compound & space group & system & theory & result & lab value \\
\hline
L12 TaIr3 & Pm-3m & - & DFT-r2SCAN & bulk modulus 351 GPa & - \\
NaIrSe2(10-17) surface & R-3m & - & r2SCAN+rVV10 & surface energy 0.8 J/m² & - \\
Sc2Si2O7 & P21/c & - & DFT-r2SCAN & volume 11 Å³ per atom & Sc2Si2O7 (C2/m): volume = 11.47 Å³/atom (diffraction) \\
Rh3PbGe2 & P-62m & - & DFT-r2SCAN & density 10.41 g/cm³; cohesive energy 4.87 eV/atom; states at Fermi level 0.352 per eV per atom & - \\
TaMo3O8 & P1 & - & DFT-r2SCAN & volume 11 Å³ per atom & - \\
LiZnGa & P63/mmc & - & DFT-r2SCAN & formation energy -0.2 eV per atom & - \\
Tc2N & P63/mmc & - & DFT-HSE06 & calculated band gap 0.0 eV & - \\
Cd2SnGe3Te4Se2 & R3m & - & r2SCANh & calculated band gap 1.2 eV & - \\
SnO2 & I-43m & - & r2SCAN+rVV10 & density 3.01 g/cm³; energy above competing phases 570 meV/atom; cohesive energy 4.44 eV/atom & SnO2 (cassiterite, P42/mnm): density = 7 g/cm³ (synthetic); SnO2 (tetragonal, P42/mnm): cohesive energy = 4.77 eV per atom (atomization enthalpy at 298 K, thermochemical cycle) \\
Mg5ZnSb4 & Pm & - & DFT-r2SCAN & formation energy -0.4 eV per atom & - \\
NaPt2S3(0001) surface & P-3m1 & - & r2SCAN+rVV10 & ionization potential 4.3 eV & - \\
PdS2 & P21/c & - & r2SCAN+rVV10 & volume 19 Å³ per atom & PdS2 (Pbca): volume = 18.99 Å³/atom (diffraction) \\
zinc-blende SnSi & - & temperature: 300 & DFT-r2SCAN & lattice thermal conductivity along c at 300 K by the Boltzmann equation in r2SCAN 81.52 W/(m K) & - \\
Zn4Ga5Al3O16 & R3m & - & a photodiode's simulation (drift-diffusion, with HSE06's gap and AMSET on r2SCAN's bands) & photodiode bandwidth 26.19 GHz; bandwidth-efficiency product 26.19 GHz; saturation current density 3495.7 A/cm²; quantum efficiency at 213 nm 100 % & - \\
ZnGeN2 & I-42d & temperature: 300, grain: 20 & Boltzmann equation in PET-MAD, on a structure that the potential relaxed and DFT didn't & share of the lattice thermal conductivity that is tunnelling between modes at 300 K by the Boltzmann equation in a learned potential 0.56 %; share of the heat-carrying phonons' scattering that is by four-phonon collisions at 300 K by the Boltzmann equation in a learned potential 3.0 %; free path beyond which half of the heat is carried at 300 K by the Boltzmann equation in a learned potential 304.1 nm; lattice thermal conductivity along a at 300 K by the Boltzmann equation in a learned potential 62.83 W/(m K); lattice thermal conductivity along b at 300 K by the Boltzmann equation in a learned potential 62.83 W/(m K); lattice thermal conductivity along c at 300 K by the Boltzmann equation in a learned potential 67.66 W/(m K) & - \\
KPt2S3 & R-3m & - & optB86b-vdW & net magnetic moment 0.0 μB per atom & - \\